formula, symmetry, case, functional, remark, result, experimental value
C24H56BiI9N4, P-1, +3% uniaxial strain along [010], HSE06, -, computed minimum direct energy gap 2.866 eV; harmonic average of the effective mass of holes over crystal directions 3.084 m_0; strain energy per atom -0.002 meV/atom, unstrained C24H56BiI9N4 (P-1): optical gap 1.58 eV (absorption onset)
Hf3TiO8, P-4m2, on the lattice of Hf3ZrO8, r2SCAN, -, computed minimum direct energy gap 2.688 eV, -
CaAl2S4, I422, +0.8% uniaxial strain along [100], HSE06, -, computed minimum direct energy gap 4.776 eV, "unstrained CaAl2S4 (Fddd): band gap 4.63 eV (single crystal, 300 K, optical energy gap)"
SiSn, P-3m1, -, TASK, doubtful, computed minimum direct energy gap 0.892 eV, -
NiGeO3, R-3, on the lattice of NiTiO3, r2SCAN, doubtful: two programs disagree under PBEsol, computed minimum direct energy gap 2.779 eV, -
Na2CdGeSe3Te, Cm, on the lattice of Ag2CdGeSe3Te, GW (G0W0@r²SCAN), -, computed minimum direct energy gap 2.311 eV, -
MgCd6S7, R3m, +0.75% biaxial strain in the (0001) plane, HSE06, -, computed minimum direct energy gap 2.347 eV; strain energy per atom 0.571 meV/atom; mean in-plane stress σ∥ (positive = tensile) 0.725 GPa, -
Hf3ZrO8, I-42m, +1% biaxial strain in the (001) plane, LAK, -, computed minimum direct energy gap 5.096 eV, -